Simulation summary

According to hybrid DFT (HSE06), P2O5 in Fdd2 has a calculated Eg^dir of 7.63 eV.

At the DFT (PBEsol) level, Mg8Ag3In3 in P4/mmm shows a ρ of 4.97 g/cm³, a decomposition energy (negative if stable) of 22 meV/atom and a DOS at EF of 0.38 per eV per atom.

At the DFT (r2SCAN) level, Li2LaAlSe4 in I-42m shows a hydrostatic piezoelectric charge coefficient of 0.0 pC/N, a largest shear piezoelectric strain constant of 13.6 pC/N and a max. thickness-shear k² of 0.5 %.

According to r2SCAN+rVV10, K(BF4)Xe2 in I-4 (spin-restricted) has an E_form of -2.4 eV per atom.

At the DFT (r2SCAN) level, the (101) HfZr2N4 surface in C2/m shows a surface energy γ of 1.8 J m-2.

At the DFT (r2SCAN) level, the (110) Lu6RhN4 surface in I4/mmm shows a surface energy γ of 1.2 J m-2.

At the HSEsol level, Ga4SnS4 in Pa-3 shows a net magnetization of 0.0 μ_B/atom.

When MgAl2S4 (Pnma) is measured, the volume is 19.10 Å³/atom (diffraction). At the DFT (r2SCAN) level, magnesium thioaluminate in Imma shows a cell volume per atom of 19 Å3/atom.

At the r2SCAN with spin-orbit coupling, by independent particles and with the shift to HSE06's gap, at long wavelengths level, Cs8Cd9Te15 in Cm (gap: HSE06, wavelength: 589, thickness: 500) shows a long-wavelength refractive index (IPA + SOC) of 2.45 and a Δn(ω→0) (IPA+SOC) of 0.220.

At the DFT (r2SCAN) level, NbBO4 in I4_1/amd (temperature: 300) shows a lattice contribution to the thermal conductivity at room temperature, maximized over direction (Boltzmann equation, r2SCAN functional) of 46.20 W m-1 K-1, a r2SCAN-BTE orientationally averaged lattice thermal conductivity at room temperature in the isotopically pure limit of 38.58 W m-1 K-1, a four-phonon (4ph) share of scattering among the phonons responsible for heat transport at room temperature from the Peierls–Boltzmann equation in r2SCAN of 2.4 %, a phonon mean free path at 50% cumulative lattice thermal conductivity at room temperature (BTE, r2SCAN) of 109.2 nm, a lattice thermal conductivity along the a axis at room temperature from the Boltzmann transport equation with r2SCAN of 34.50 W m-1 K-1 and a κ_lat,b (300 K, BTE, r2SCAN) of 34.50 W m-1 K-1.

At the DFT (r2SCAN) level, HfZr2O6 in Imma shows a cell volume per atom of 14 Å3/atom.

According to r2SCAN+rVV10, the (10-1) TlNbI3Br2Cl surface in P1 has a surface energy γ of 0.1 J m-2.

At the DFT (r2SCAN) level, vanadium hemicarbide in P4_2/mnm shows a frequency of the softest optical mode at the Brillouin-zone center of -77 cm⁻¹ and a highest zone-centre vibrational wavenumber excluding the longitudinal-optical (LO) shift of 751 cm⁻¹.

According to r2SCAN+U, MnSnGeO5 in Pnma has a maximum on-site magnetic moment of 4.25 μ_B, a magnetisation μ0M of 0.00 T and a lowest energy among non-FM spin configurations, referenced to FM of -7.7 meV per magnetic atom.

According to r2SCAN+rVV10, V2WO8 in Pmmn has a B0 of 116 GPa.

According to r2SCAN+rVV10, the (13-1) Cs2TeSeS surface in Cc has a surface energy γ of 0.3 J m-2.

At the isotropic Eliashberg theory in r2SCAN level, B19 MoRh in Pmma (spin-orbit: if heavy) shows an isotropic Eliashberg Tc (r2SCAN, SOC-corrected where applicable) of 3.6 K.

According to DFT (r2SCAN), ScZr4Os5 in R-3m has a B0 of 212 GPa.

At the DFT (r2SCAN) level, LiBa3CeMgCd4As7 in R3m shows a ρ of 5.59 g/cm³ and an E_coh of 3.19 eV per atom.

As measured, SiC (α, P63mc) has an electron mass of 0.6 m_e (averaged effective mass). At the a calculation of effective masses (r2SCAN on HSE06's structure, without spin-orbit coupling) level, SiC in Pnma shows a smallest principal value of the conduction-band effective mass tensor of 0.30 mₑ, an effective electron mass mn* in the direction of largest mass of 0.56 mₑ, a m*_DOS,e of 0.41 mₑ, a CB to CB+1 separation ΔE at the CBM k-point of 0.21 eV, a minimum energy separation to the next conduction band for states near the CBM of 0.20 eV and an energy separation between the CBM and the opposite-spin conduction band edge of 0.00 eV.

At the hybrid DFT (HSE06) level, GaGe8As in Imm2 shows an E_form of -0.1 eV per atom.

At the DFT (r2SCAN) level, Cu4Hg2Zn in R-3 shows an E_form of 0.1 eV per atom.

At the r2SCAN+rVV10 level, CsSnSb in P6_3mc shows a ρ of 5.08 g/cm³ and an E_coh of 2.80 eV per atom.

According to DFT (r2SCAN), La4O4Se2S in Amm2 has a cell volume per atom of 21 Å3/atom.

According to hybrid DFT (HSE06), ordered CdSe0.5S0.5 in P-4m2 (temperature: 300, grain: 1000) has a HSE06 BTE lattice thermal conductivity κL in the best-conducting direction at room temperature of 11.94 W m-1 K-1, a directionally averaged lattice thermal conductivity κL of the isotopically pure crystal at room temperature from the HSE06 phonon BTE of 12.18 W m-1 K-1, a relative contribution of four-phonon processes to the scattering of heat-carrying modes at room temperature, from the Boltzmann transport equation with HSE06 of 32.5 %, a cutoff MFP giving half of the total lattice thermal conductivity at room temperature by the BTE with the HSE06 hybrid functional of 347.0 nm, a lattice thermal conductivity κa at room temperature (Boltzmann transport, HSE06 hybrid functional) of 11.94 W m-1 K-1 and a phononic thermal conductivity κph parallel to the crystallographic b axis at room temperature from the BTE at the HSE06 level of 11.94 W m-1 K-1.

According to hybrid DFT (HSE06), AgHg2GaS4 in I-42m has a calculated Eg^dir of 1.22 eV.

According to DFT (r2SCAN), Na4MgWO6 in C2 has a net magnetization of 0.0 μ_B/atom.

At the DFT (r2SCAN) level, the (110) rock-salt tin monoarsenide surface in Fm-3m shows an E_vac − EF of 4.6 eV.

According to r2SCAN+rVV10, the (10-16) surface of WMo3Se2S6 in P-6m2 (remark: may be polar) has a surface energy γ of 1.3 J m-2.

At the hybrid DFT (HSE06) level, NdZnPO in R-3m (remark: 4f levels left out) shows a calculated VBM–CBM gap of 2.0 eV.

At the DFT (r2SCAN) level, the (231) Mg2TiB6 surface in Pbam shows a surface energy γ of 2.0 J m-2.

At the DFT (r2SCAN) level, FeNiPd2 in P4/mmm shows an E_form of -0.1 eV per atom.